First-principles data

| Compound | Symmetry | Case | Functional | Remark | Result | experiment |
|---|---|---|---|---|---|---|
| Sc5Ag4Al | P4/mmm | +1.5% biaxial strain in the (100) plane | r2SCAN+SOC | - | density of states N(E) averaged over approximately E$_{F}$ ± 0.2 eV 0.649 states/eV per atom | - |
| Pd2Ag3 | R-3m | - | PBEsol | - | density of states N(E) averaged over approximately E$_{F}$ ± 0.2 eV 0.427 states/eV per atom | - |
| Ni2SnSb | P-6m2 | +2.25% biaxial strain in the (11-20) plane | PBEsol+DMFT | - | largest lasting magnetic moment of any d shell in the paramagnetic regime 0.058 μB; maximum short-time (τ = 0) d-shell moment 0.964 μB; m*/m$_{band}$ 1.245 | - |
| Pb$_{3}$ZrTiSnO$_{9}$ | Cm | -0.5% equibiaxial strain in (010) | mBJ | - | m$_{h}$* (harmonic average over directions) 0.826 m₀ | - |
| C$_{3}$Cl$_{3}$N$_{3}$ | C2/c | at 2 GPa | HSE06+D3 | - | maximum distance from N to its first-shell neighbors 1.325 Å; volumetric change -13.75 % | - |
| NaCl$_{3}$ (sodium trichloride) | R-3m | -1% uniaxial strain parallel to [1-100] | PBEsol | doubtful | m$_{h}$* (harmonic average over directions) 2.299 m₀ | - |
| C4N5S3 | P-1 | at 4.5 GPa | rVV10 | - | average volume per atom 11.8 Å^3/atom | C4N5S3 (P-1) at ambient pressure: volume 14.26 Å³/atom (293 K, diffraction) |
| LiNbIrAl | P-42m | - | PBEsol | - | density of states N(E) averaged over approximately E$_{F}$ ± 0.4 eV 0.255 states/eV per atom; modulus of rigidity (Hill average) 87.12 GPa; Hill-averaged Young's modulus 223.0 GPa; maximum zone-centre phonon frequency ω$_{max}$ of the modelled cell 474.7 cm⁻¹; energy per atom referenced to the F-43m atomic arrangement 130.8 meV per atom; ν$_{H}$ 0.280 | - |
| MnRh$_{2}$Ni$_{6}$ | C2/m | - | PBEsol | - | net spin moment 0.64 μB/atom | - |
| InGa$_{2}$TeSe$_{2}$ | P3m1 | -2% equibiaxial strain in (0001) | r2SCAN+D3(BJ) | - | computed electronic band gap 0.93 eV | - |
| NiCu$_{6}$Al | P4/mmm | - | EAM (force field) | - | elastic stiffness coefficient c$_{44}$ 45.13 GPa; ν$_{H}$ 0.360; polycrystalline longitudinal sound velocity 4.110 km/s; transverse sound velocity v$_{t}$ of the polycrystalline aggregate 1.922 km/s; θ$_{D}$^el 278.8 K | - |
| Sb$_{2}$SeS$_{2}$ | - | sheet | PBEsol | - | m$_{h}$* (harmonic average over directions) 0.647 m₀ | - |
| As$_{2}$Se$_{3}$ (arsenic triselenide) | - | sheet, +1.2% in-plane biaxial strain | r2SCAN | - | lowest ω$_{opt}$(Γ) (< 0 if imaginary) 30.15 cm⁻¹ | - |
| COS (carbonyl sulfide) | R3m | at 0.5 GPa | rVV10 | without LO-TO splitting | highest Γ-point phonon frequency 1961 cm⁻¹ | COS (R3m): highest zone-centre phonon 2004 cm⁻¹ (film, 65 K, infrared transmission at normal incidence) |
| GeCl$_{3}$ | R-3 | at 1 GPa | PBEsol0 | - | photon energy at which the absorption coefficient reaches 10 μm⁻¹ 5.596 eV; imaginary refractive index (589 nm) 0.000 | - |
| TiNbSi$_{4}$ | C2/m | - | HSE06 | - | computed electronic band gap 0.00 eV | - |
| ScPt$_{5}$In$_{2}$ | I4/mmm | - | r2SCAN | - | average volume per atom 16.7 Å^3/atom | - |
| Zr3RuZn2 | I4/mmm | I4/mmm order with 67% unlike pairs | r2SCAN+SOC | - | density of states N(E) averaged over approximately E$_{F}$ ± 0.4 eV 0.560 states/eV per atom | - |
| Y8CoAg2 | C2/m | -0.75% uniaxial strain along [001] | PBEsol | - | computed electronic band gap 0.00 eV | - |
| NaAg$_{2}$AlF$_{6}$ | Fm-3m | at 3 GPa | DD-r2SCANH | - | computed electronic band gap 6.69 eV | - |
| hexagonal CaCo3CuB (calcium cobalt copper boride) | P6/mmm | +1.5% isotropic strain within the (0001) plane | PBEsol | - | average volume per atom 12.4 Å^3/atom | - |
| Heusler FeCo2Ge | Fm-3m | -3% biaxial strain in the (110) plane | SevenNet-l3i5 (machine-learned potential) | - | average volume per atom 11.5 Å^3/atom | - |
| Pb$_{3}$Sn$_{2}$SSe$_{4}$ | R3m | - | mTASK | doubtful | electron effective mass 0.17 m₀ | - |
| Al (aluminum) | Pm-3n | - | PBEsol | - | computed electronic band gap 0.00 eV | Al (phase not stated): band gap 0 eV (a metal, no gap) |
| cubic CsSnCl3 | Pm-3m | - | r2SCAN | - | computed electronic band gap 0.99 eV | band gap 2.83 eV (cubic perovskite, powder, 300 K, UV-visible diffuse reflectance) |
| Ruddlesden–Popper K$_{2}$SrTa$_{2}$O$_{7}$ | - | - | PBEsol | - | average volume per atom 14.3 Å^3/atom | volume 14.42 Å³/atom (diffraction) |
| Pt$_{5}$S$_{5}$O$_{3}$ | Cm | - | PBEsol | - | density of states N(E) averaged over approximately E$_{F}$ ± 0.4 eV 0.339 states/eV per atom | - |
| LiCoN | Pmn21 | +4.5% biaxial strain in the (010) plane | WC | - | computed electronic band gap 0.00 eV | - |
| Mg$_{2}$HgSnSe$_{4}$ | Pmm2 | - | WC | - | formation energy from the elements -0.82 eV atom⁻¹ | - |
| Sc2S2Te | Immm | +3% biaxial strain in the (001) plane | GLLB-SC | - | m$_{h}$* (harmonic average over directions) 0.361 m₀ | - |
| LuCoC2 | P4/nmm | - | r2SCAN | - | computed electronic band gap 0.00 eV | LuCoC2 (Amm2): band gap 0 eV (a metal, no gap) |
| Cd3Hg2ZnTe6 | P3m1 | - | r2SCAN | - | computed minimum vertical band gap 0.449 eV | - |